Calculated properties

Calculations on cubic Na₃SeH (space group Pm3̄m) with HSE12 yield a calculated bandgap of 4.16 eV.
Experimentally, unstrained Ca2GeO4 (Pnma) has a volume of 14.46 Å³/atom (295 K, diffraction). With DFT (r2SCAN), we obtain for K2NiF4-type dicalcium germanate (+0.75% biaxial strain in the (001) plane) a cell volume per atom of 11.8 Å³/atom.
With DFT (PBEsol), we obtain for Sc6RuSe2 (space group P-62m) (at 12 GPa) a density of electronic states g(E) within roughly 0.2 eV on either side of the Fermi level of 0.851 states/eV per atom.
Calculations on rhombohedral Co₂CrGaO₆ (space group R3) with DFT (PBEsol) yield a strong-absorption edge at α = 10 × 10⁴ cm⁻¹ of 0.675 eV, a R at 589 nm of 40.80 %, a n at 589 nm of 2.116, an optical constant k at λ = 589 nm of 2.142, a n at 193 nm of 1.803 and an optical constant k at λ = 193 nm of 1.409.
With PBEsol+SOC, we obtain for tetragonal EuFCl (space group P4/nmm) (-1% uniaxial strain along [001]) a largest local spin magnetic moment μ_spin of 6.639 Bohr magnetons and a maximum on-site orbital magnetic moment (absolute value) of 0.054 Bohr magnetons.
With MS2, we obtain for orthorhombic Na₂PbI₄ (space group Imma) (Imma order with 62% unlike pairs) (remark: doubtful: it includes the strain energy of another functional's geometry) a ΔE relative to the Cmmm configuration of 47.77 meV/atom.
Calculations on orthorhombic InAlPAs (space group Pmm2) (at 6 GPa) with DFT (PBEsol) yield a CBM effective mass of 0.29 mₑ.
Calculations on Mg6SnO8 (space group Fm-3m) with rigid-ion Morse (force field) (remark: without LO-TO splitting) yield a highest phonon wavenumber at q = 0 (without LO–TO splitting) of 804 1/cm.
Calculations on rhombohedral Lu₆TeO₁₂ (space group R3̄) with SevenNet-l3i5 (machine-learned potential) yield an E_f of -3.21 eV atom⁻¹.
Calculations on rhombohedral Y₆WS₁₂ (space group R3̄) with hybrid DFT (HSE06) yield a calculated bandgap of 1.27 eV.
Calculations on monoclinic Ba₃Ag₃AuIn₂ (space group Cm) (+1% biaxial strain in the (100) plane) with hybrid DFT (HSE06) yield a calculated bandgap of 0.00 eV.
With DFT (PBEsol), we obtain for SrNiTeO6 (space group P312) an E_f of -1.57 eV atom⁻¹.
Calculations on Mn2HgC (space group R-3m) with PET-OMat-S (machine-learned potential) yield a cell volume per atom of 12.8 Å³/atom.
Calculations on PbGeAs2 (space group P-4m2) with DFT (PBEsol) yield a density of electronic states g(E) within roughly 0.2 eV on either side of the Fermi level of 0.496 states/eV per atom and a Fermi velocity averaged over the Fermi surface of 5.258 10⁵ m/s.
With hybrid DFT (HSE06), we obtain for tetragonal Ca₃PbSe₄ (space group P4/mmm) a length of lattice vector a of 4.252 Å, a c lattice constant of 12.03 Å, a mass density of 4.913 g/cm3 and a mean nearest-neighbor separation of 2.978 Å.
As measured, PtS (P42/mmc) has a volume of 18.36 Å³/atom (diffraction). With DFT-LDA, we obtain for cubic platinum monosulfide (space group Fm3̄m) a cell volume per atom of 15.2 Å³/atom.